Al1 Fe2 V1 (No. 225), neutral vanadium antisite on the Al site, 32-atom cell / PBEsol / density of states within about 0.4 eV of the Fermi level: 0.877 states/eV per atom
In5P2As2Sb (Imm2), (100) surface, 4.4 Å film / PBE / surface energy: 0.36 J/m2
PdNiGe2 (Pmn21), (100) surface, 3.6 Å film / PBE+rVV10L (remark: doubtful: it includes the strain energy of another functional's geometry) / surface energy: 1.27 J/m2
Co2 Fe3 Ni1(1 0 0) surface (No. 65), 7.6 Å film / MEAM (force field) / surface energy: 2.23 J/m2
MnPtS4 (P2/m), sheet, 2 layers / PBE / electron affinity: 5.55 eV
titanium mononitride (TiN), (1 1 0) slab, 6.0 Å film / PBEsol / work function: 3.07 eV; vs experiment: TiN (Fm-3m): work function = 3.74 eV
β-indium monoselenide (No. 194), two-dimensional (2D) nanosheet, 1 layer / HSE06+D3(BJ)-ATM / electron affinity: 4.06 eV; vs experiment: InSe (layered, R3m): electron affinity = 4.45 eV (few layers)
CdV2O6 (C2/m), (010) surface, 5.4 Å film / PBE+D2 (remark: doubtful: it includes the strain energy of another functional's geometry) / surface energy: 0.47 J/m2
Bi2 Ge1 Te4 (No. 166), two-dimensional (2D) nanosheet, 1 layer / rev-vdW-DF2 / formation energy: -0.14 eV/atom
In2 N3 Y1(0 1 0) surface (No. 71), 7.2 Å film / PBE0@PBE / computed smallest direct gap: 1.929 eV
RuNi2Si6 (I4/mmm), (100) surface, 7.8 Å film / r2SCAN / density of states within about 0.2 eV of the Fermi level: 0.397 states/eV per atom
Br2 Cd3 Cl2 F2 (No. 69) / PBEsol / highest zone-centre vibration of the computed cell: 480.7 cm⁻¹
As1 Cu1 N2(1 1 0) surface (No. 122), 9.6 Å film / PBE (remark: doubtful: it includes the strain energy of another functional's geometry) / surface energy: 0.62 J/m2
GaAl2As2P (P3m1), (11-20) surface, 7.9 Å film / PBEsol+D3(BJ) / electron affinity: 4.23 eV
zircon-type YAsO4 (I41/amd), (110) surface, 5.0 Å film / PBEsol / ionization energy: 7.62 eV
ordered NbS0.75Se1.25 (No. 156), Cl(Se) center (site 5 of 5), 1 in 15 / LDA (remark: doubtful) / density of states within about 0.4 eV of the Fermi level: 0.683 states/eV per atom
Cd2HgSTe2 (Imm2), (010) surface, 4.5 Å film / LDA / computed band gap: 1.46 eV
Ag2Cu2Al (R3m), (11-20) surface, 5.6 Å film / PBE (remark: doubtful) / density of states within about 0.2 eV of the Fermi level: 0.378 states/eV per atom
ilmenite-type LN, Ge(Nb) center, 1 in 8 / PBEsol / net spin moment of the cell: 0.999 μB / largest spin moment on one atom: 0.182 μB
ordered Sn0.375Ge0.625 (No. 160), F(i)^0 center, 32-atom cell / PBE / density of states within about 0.4 eV of the Fermi level: 0.115 states/eV per atom
Al2 Zn1 (No. 164) / PBE / volume: 15.8 Å³/atom
In4AlAsSb4 (Cm), Hg substituting for In (site 1 of 4), 1 in 12 / r2SCAN / substitution energy: 1.01 eV
thorium oxide (ThO2) (No. 139), Cl(O) center, under -2% of biaxial strain in the (001) plane, 1 in 16 / SevenNet-l3i5 (machine-learned potential) / substitution energy: 6.28 eV
glaserite-type K3NaCr2O8, Br(O) center (2-fold site), 12.5% Br / PBE / net spin moment of the cell: 1 μB / largest spin moment on one atom: 0.855 μB